First-principles data

- BaSe3 (space group P-421m), +1.2% uniaxial strain along [100]: r2SCAN lowest zone-centre optic mode frequency (negative when imaginary) 56.89 cm^-1, directionally averaged lattice thermal conductivity κL at 300 K 0.986 W m⁻¹ K⁻¹, lattice contribution to the thermal conductivity normal to the c axis at 300 K 1.011 W m⁻¹ K⁻¹, c-axis lattice thermal conductivity at 300 K 0.936 W m⁻¹ K⁻¹, direction-averaged lattice contribution to the thermal conductivity at 300 K with every element isotopically pure 0.990 W m⁻¹ K⁻¹ [measured: unstrained BaSe3 (P-421m): thermal conductivity = 1.07 W/(m K) (polycrystal, 295 K, total thermal conductivity of a semiconductor)]